With DFT (r2SCAN), we obtain for C substituting for N (site 2 of 6) in Zr4TiNbN6 (P3m1) (1 in 24) (remark: doubtful: the cells may differ in a second way, such as a distortion that only some of them made, so their differences needn't come from the stated change) a lattice constant c of 15.62 Å. With DFT (r2SCAN), we obtain for a hydrogen dopant on an oxygen site (HO) (1-fold site) in silver(I) arsenate (R3c) (substitution level 1/16) (remark: doubtful) a lattice constant c of 10.70 Å. Calculations on a bismuth dopant on a cadmium site (BiCd) (site 1 of 3) in ordered Cd₀.₃₇₅Hg₀.₆₂₅Se (Pm) (substitution level 1/6) with DFT (r2SCAN) (remark: doubtful) yield a lattice constant c of 14.54 Å. With DFT (r2SCAN), we obtain for a vanadium dopant on an indium site in delafossite silver indium oxide (R3̄m) (substitution level 1/7) (remark: doubtful) a lattice constant c of 18.88 Å. Calculations on a barium dopant on a potassium site (BaK) in K₂H₆SnO₆ (R3̄) (substitution level 1/8) with DFT (r2SCAN) (remark: doubtful) yield a lattice constant c of 12.92 Å. Calculations on rhombohedral arsenic tritelluride with r2SCAN+D3(BJ) (remark: doubtful: the k-mesh, or the interpolation on it, may be too coarse) yield a lattice constant c of 30.14 Å. When it is measured, a = 4.047, c = 29.492 Å (300 K, powder diffraction). With DFT (r2SCAN), we obtain for Hf substituting for V in tetragonal scheelite BiVO4 (I41/a) (1 in 4) a lattice constant c of 11.41 Å and an avg. dopant–NN distance (4 neighbors) of 2.010 Å. With DFT (r2SCAN), we obtain for a mercury dopant on an indium site (HgIn) (site 3 of 3) in In₄AuBa₂Ge₃ (P4̄m2) (12.5% Hg-doped) a lattice constant c of 10.90 Å, an avg. dopant–NN distance (5 neighbors) of 2.821 Å and a relative change in volume per atom of -0.300 %. Calculations on an oxygen dopant on a fluorine site (OF) (site 3 of 5) in HPb₂PF₁₀ (P1̄) (10% O-doped) with r2SCAN+rVV10 (remark: doubtful) yield a lattice constant c of 8.856 Å. Calculations on Zn₄La₂MgSi₃ (C222) with DFT (PBEsol) yield a lattice constant c of 10.63 Å. With DFT (r2SCAN), we obtain for a chlorine dopant on a nitrogen site (ClN) in SnTi₄SiN₂ (P6̄m2) (substitution level 1/8) (remark: doubtful) a lattice constant c of 13.17 Å. With r2SCAN+D3(BJ), we obtain for a tin dopant on an indium site (SnIn) (site 1 of 2) in In₃Te₄ (R3̄m) (substitution level 1/12) (remark: doubtful) a lattice constant c of 41.04 Å. With DFT (PBEsol), we obtain for In₄CdSb₄Se (Cm) a lattice constant c of 18.65 Å, a density of 5.638 g/cm3, a mean nearest-neighbour distance of 2.761 Å and an average distance d_avg from Cd to the 4 nearest atoms of 2.767 Å. Calculations on Cu₂OCl₂ (Fddd) with DFT (r2SCAN) yield a lattice constant c of 9.793 Å. Experiment gives it a = 7.462, b = 9.603, c = 9.699 Å (diffraction, on the paper's own axes). Calculations on Ni2CuAl4 (Cm) with DFT (PBEsol) yield a lattice constant c of 14.09 Å, a density of 5.250 g/cm3, a mean nearest-neighbour distance of 2.489 Å and an average distance d_avg from Ni to the 12 nearest atoms of 2.607 Å. Calculations on Cu3SbTe4 (Fmm2) with DFT (PBEsol) yield a lattice constant c of 11.98 Å, a density of 6.295 g/cm3, a mean nearest-neighbour distance of 2.570 Å and an average distance d_avg from Sb to the 4 nearest atoms of 2.839 Å. Calculations on N substituting for O (next to 1 V) in TaV3O10 (P-4m2) (10% N) with r2SCAN+D3(BJ) (remark: doubtful) yield a lattice constant c of 4.101 Å and a mean nearest-neighbor distance dNN of the dopant site of 1.690 Å. With DFT (r2SCAN), we obtain for an oxygen dopant on a nitrogen site (ON) (site 1 of 4) in Ti₅Hf₂N₇ (R3̄m) (14.3% O-doped) (remark: doubtful) a lattice constant c of 53.37 Å. Calculations on Pb substituting for Ti in TiBrI2 (Amm2) (1 in 8) with r2SCAN+D3(BJ) (remark: doubtful: two programs disagree under rev-vdW-DF2) yield a lattice constant c of 7.134 Å. Calculations on Ga₄Cu₂VZr (P4mm) with DFT (r2SCAN) (remark: doubtful: the cells may be in different spin or electronic states, so their differences needn't come from the stated change) yield a lattice constant c of 8.389 Å. With r2SCAN+D3(BJ), we obtain for CdI2 (P-3m1) (remark: doubtful: two programs disagree under rev-vdW-DF2) a lattice constant c of 27.62 Å. With DFT (r2SCAN), we obtain for a gold dopant on a manganese site (AuMn) in L10 manganese aluminum (substitution level 1/16) (remark: doubtful: two programs disagree under PBEsol) a lattice constant c of 3.677 Å. Calculations on AuPd₃La₂Sb₄ (C222) with DFT (r2SCAN) yield a lattice constant c of 10.46 Å. Calculations on Pt substituting for Ge in alpha-quartz GeO2 (P3121) (1 in 9) with hybrid DFT (HSE06) yield a lattice constant c of 5.887 Å, an avg. dopant–NN distance (4 neighbors) of 1.915 Å and a relative change in volume per atom of 0.934 %. Calculations on Al substituting for Pt (11-fold site) in Pt2Si (P-62m) (16.7% Al) with DFT (PBEsol) yield a lattice constant c of 3.312 Å, an avg. dopant–NN distance (11 neighbors) of 2.719 Å and a relative change in volume per atom of 1.258 %. With hybrid DFT (HSE06), we obtain for Ge substituting for O in rutile SnO2 (P42/mnm) (1 in 16) a lattice constant c of 3.272 Å, an avg. dopant–NN distance (3 neighbors) of 2.295 Å and a relative change in volume per atom of 6.846 %. Calculations on a bismuth dopant on a lead site (BiPb) (site 3 of 4) in SnPb₄Se₂Te₃ (Fmm2) (substitution level 1/12) with DFT (r2SCAN) yield a lattice constant c of 32.04 Å and a relative change in volume per atom of 0.552 %. Calculations on a nitrogen dopant on an oxygen site (NO) (4-fold site) in SrBaSe₂O₈ (R3̄) (3.12% N-doped) with DFT (r2SCAN) yield a lattice constant c of 22.37 Å, a mean nearest-neighbor distance dNN of the dopant site of 1.737 Å and a relative change in volume per atom of -1.683 %. Calculations on a lithium dopant on a silver site (LiAg) in rhombohedral silver fulminate (AgNCO) (substitution level 1/6) with DFT (r2SCAN) yield a lattice constant c of 5.540 Å, an avg. dopant–NN distance (2 neighbors) of 2.038 Å and a relative change in volume per atom of -2.555 %. With hybrid DFT (HSE06), we obtain for a copper dopant on a lead site (CuPb) (3-fold site) in minium (lead(II,IV) oxide) (substitution level 1/12) a lattice constant c of 6.702 Å, an avg. dopant–NN distance (3 neighbors) of 1.909 Å and a relative change in volume per atom of -3.326 %. With DFT (r2SCAN), we obtain for In substituting for Ge in Bi2Ge3O9 (P63/m) (1 in 6) a lattice constant c of 10.13 Å, an avg. dopant–NN distance (4 neighbors) of 2.077 Å and a relative change in volume per atom of -0.304 %. Calculations on a phosphorus dopant on an oxygen site (PO) (next to 2 Zr) in K2NiF4-type ZrBa₂O₄ (substitution level 1/20) with hybrid DFT (HSE06) yield a lattice constant c of 13.40 Å, an avg. dopant–NN distance (2 neighbors) of 2.512 Å and a relative change in volume per atom of 5.171 %.